formula & symmetry & theory & lattice parameter a [Å] & lattice parameter c [Å] & crystal density [g/cm^3] & mean nearest-neighbor separation [Å] & shortest Al–neighbor distance in the first coordination shell [Å] & first-shell Al bond distance (max.) [Å] & measured \\
\hline
delafossite AgAlO$_{2}$ & R-3m, rhombohedral & DFT-PBEsol & 2.882 & 18.27 & 6.324 & 1.962 & 1.920 & 1.920 & a = 2.89, c = 18.27 Å (3-layer polytype, powder) \\